{"compound": "AlTaO4", "space_group": "Pbcn", "system": "(100) in-plane biaxial strain of -1%", "method": "PET-OMat-S (machine-learned potential)", "strain energy [meV/atom]": 2.471, "average in-plane stress (tensile positive) [GPa]": -3.961}
{"compound": "MoSe2", "system": "2D slab, both in-plane lattice constants changed by +2%", "method": "DFT (r2SCAN)", "mean nearest-neighbour distance [Å]": 2.548, "out-of-plane distance between the outermost atoms [Å]": 3.267, "shortest Se–X distance (X in the first shell) [Å]": 2.548, "longest Se bond length in the first coordination shell [Å]": 2.548}
{"compound": "Pt4GeSi3", "space_group": "Cmc2_1", "method": "DFT (r2SCAN)", "unit cell dimension a [Å]": 7.275, "length of lattice vector b [Å]": 12.02, "cell length c [Å]": 5.653, "theoretical density [g/cm³]": 12.60, "mean nearest-neighbour distance [Å]": 2.428, "shortest Pt–X distance (X in the first shell) [Å]": 2.411}
{"compound": "delta-WN", "method": "PET-OMAD-S (machine-learned potential)", "average volume per atom [Å3/atom]": 10.1, "lab value": "volume 10.23 Å³/atom (diffraction)"}
{"compound": "eta-Cu2In", "space_group": "P6_3/mmc", "method": "DFT-PBE", "remark": "doubtful: it includes the strain energy of another functional's geometry", "ΔEf [eV/atom]": 0.13, "lab value": "formation enthalpy -24 kJ/mol (η)"}
{"compound": "La2NiS4", "space_group": "I4/mmm", "system": "uniaxial [001] strain of -3%", "method": "DFT-PBE", "average DOS within approximately ±0.2 eV of the Fermi level [states/eV per atom]": 0.684, "spin polarisation in the vicinity of the Fermi level [%]": -54.18, "maximum spin magnetic moment on a single atom [Bohr magnetons]": 0.724, "strain energy [meV/atom]": 5.495, "uniaxial tensile stress (negative in compression) [GPa]": -2.626}
{"compound": "TlSbO3", "space_group": "R-3", "method": "DFT-PBEsol", "remark": "doubtful", "electron effective mass [m_e]": 1.93}
{"compound": "MgSb2O6", "space_group": "P4_2/mnm", "method": "DFT-PBE", "unit cell dimension a [Å]": 4.727, "cell length c [Å]": 9.380, "theoretical density [g/cm³]": 5.764, "mean nearest-neighbour distance [Å]": 2.017, "shortest Sb–X distance (X in the first shell) [Å]": 2.007, "longest Sb bond length in the first coordination shell [Å]": 2.023, "lab value": "a = 4.68, c = 9.21 Å (bystromite, natural mineral), density 5.7 g/cm³ (bystromite, natural mineral)"}
{"compound": "ScAgCl4", "space_group": "P2/m", "method": "PBE+D3(BJ)", "VRH shear modulus G [GPa]": 5.67, "Hill-averaged Young's modulus [GPa]": 15.31, "Hill-averaged Poisson ratio": 0.349}
{"compound": "Ta2WCN2", "space_group": "Pm", "method": "DFT-PBE", "average DOS within approximately ±0.2 eV of the Fermi level [states/eV per atom]": 0.139}
{"compound": "NbSeTe", "system": "2D slab, both in-plane lattice constants changed by -1%", "method": "DFT-PBE", "average DOS within approximately ±0.2 eV of the Fermi level [states/eV per atom]": 0.947}
{"compound": "GeSi5N8", "space_group": "Pm", "system": "-2.4% biaxial strain in the (001) plane, other dimensions held", "method": "SevenNet-0+D3(BJ) (machine-learned potential)", "strain energy [meV/atom]": 21.57, "average in-plane stress (tensile positive) [GPa]": -13.97}
{"compound": "Sc3In2Al3N8", "space_group": "Cm", "system": "+1.5% biaxial strain in the (010) plane", "method": "SCAN", "direction-averaged hole mass mh (harmonic mean) [m_e]": 0.520}
{"compound": "Li2Fe2PAs", "space_group": "P4mm", "system": "+1% biaxial strain in the (110) plane", "method": "MACE-MPA-0 (machine-learned potential)", "strain energy [meV/atom]": 1.299, "average in-plane stress (tensile positive) [GPa]": 1.413}
{"compound": "Ge2SSe", "system": "2D slab, both in-plane lattice constants changed by +1.2%", "method": "DFT (LDA)", "remark": "doubtful", "E_vac − E_CBM [eV]": 3.62}
{"compound": "Cd3Zn3STe5", "space_group": "Cm", "system": "-0.5% biaxial strain in the (001) plane", "method": "GLLB-SC", "electron effective mass [m_e]": 0.11}
{"compound": "Pb2ZrTiO6", "space_group": "P4/mmm", "system": "P = 12 GPa", "method": "DFT (LDA)", "calculated Eg (direct) [eV]": 1.633}
{"compound": "Sr2MnFeO6", "space_group": "Fm-3m", "system": "at 7.5 GPa", "method": "DFT-PBE", "net magnetization [μ_B/atom]": 0.69}
{"compound": "Cu2Cr2PAs", "space_group": "P4mm", "method": "PET-OMat-S (machine-learned potential)", "lowest ω_opt(Γ) (< 0 if imaginary) [cm⁻¹]": 90.87}
{"compound": "RuNbO4", "space_group": "Cmmm", "system": "strained +2.25% in shear between [100] and [001]", "method": "DFT-PBE", "calculated energy gap [eV]": 0.00}
{"compound": "HfTi7Si8", "space_group": "Cm", "method": "PET-OMat-S (machine-learned potential)", "average volume per atom [Å3/atom]": 15.3}
{"compound": "Ge3Si3N8", "space_group": "R-3m", "system": "uniaxial [1-100] strain of +1.2%", "method": "DFT-PBEsol", "strain energy [meV/atom]": 2.034, "uniaxial tensile stress (negative in compression) [GPa]": 6.151}
{"compound": "ThSi2", "space_group": "Fm-3m", "method": "DFT (LDA)", "average DOS within approximately ±0.2 eV of the Fermi level [states/eV per atom]": 0.749, "ΔE relative to I41/amd [meV/atom]": 868.3}
{"compound": "LuPO4", "space_group": "P6_222", "method": "PBE0", "calculated Eg (direct) [eV]": 7.934, "lab value": "LuPO4 (I41/amd): band gap 8.27 eV (approximate)"}
{"compound": "HfSiSe", "space_group": "P4/nmm", "system": "(001) in-plane biaxial strain of +2%", "method": "DFT (r2SCAN)", "lowest ω_opt(Γ) (< 0 if imaginary) [cm⁻¹]": 88.46}
{"compound": "alpha-NaVO3", "space_group": "C2/c", "system": "+0.5% biaxial strain in the (100) plane", "method": "DFT (LDA)", "calculated Eg (direct) [eV]": 3.143, "lab value": "unstrained NaVO3 (C2/c): band gap 3.1 eV (powder, 295 K, diffuse reflectance)"}
{"compound": "hexagonal close-packed Ir", "system": "+2% equibiaxial strain in (0001), other strain components zero", "method": "MEAM (force field)", "lowest ω_opt(Γ) (< 0 if imaginary) [cm⁻¹]": 141.7}
{"compound": "GaF3", "space_group": "R-3c", "method": "DFT-PBE", "theoretical density [g/cm³]": 4.214, "mean nearest-neighbour distance [Å]": 1.924, "unit cell dimension a [Å]": 5.102, "cell length c [Å]": 13.29, "⟨d⟩ from the Ga site to its 6 NNs [Å]": 1.924, "lab value": "density 4.47 g/cm³ (trigonal, heated in F2 at 630 C), a = 5.012, c = 12.99 Å (293 K, diffraction)"}
{"compound": "In3PBi2", "space_group": "P3m1", "method": "PET-OMat-S (machine-learned potential)", "VRH shear modulus G [GPa]": 15.73, "Hill-averaged Young's modulus [GPa]": 40.86, "elastic tensor component C11 [GPa]": 57.95, "elastic tensor component C12 [GPa]": 23.99, "elastic tensor component C13 [GPa]": 18.02, "elastic tensor component C33 [GPa]": 68.72}
{"compound": "Cd8S3Se3Te2", "space_group": "P4mm", "method": "rev-vdW-DF2", "ΔEf [eV/atom]": -0.45}
{"compound": "AgCuCl2", "space_group": "P3m1", "system": "(0001) in-plane biaxial strain of -1.2%", "method": "PBE0", "calculated Eg (direct) [eV]": 2.731}
{"compound": "SnGeSiSe6", "space_group": "P2", "system": "(100) in-plane biaxial strain of +0.8%", "method": "DFT-PBEsol", "unit cell dimension a [Å]": 6.800, "length of lattice vector b [Å]": 7.653, "cell length c [Å]": 7.016, "theoretical density [g/cm³]": 3.603, "mean nearest-neighbour distance [Å]": 2.354, "shortest Ge–X distance (X in the first shell) [Å]": 2.381}